{"compound": "monoclinic Au₅Bi", "space_group": "P2/m", "method": "HSE06", "remark": "doubtful: it relaxed to a cell whose proportions differ from the given one's by over 8%", "calculated band gap [eV]": 0.00}
{"compound": "tetragonal CI₄", "space_group": "I4̄2m", "system": "-1.6% [110] uniaxial strain", "method": "HSE06+D3", "cell parameter a [Å]": 6.397, "lattice parameter c [Å]": 9.831, "density [g/cm^3]": 4.291, "average nearest-neighbor distance [Å]": 2.150, "shortest I–neighbor distance in the first coordination shell [Å]": 2.150, "distance from I to its farthest first-shell neighbor [Å]": 2.151, "lab value": "unstrained CI4 (I-42m): a = 6.42, c = 9.576 Å (298 K, neutron powder diffraction); unstrained CI4 (phase not stated): density 4.34 g/cm³"}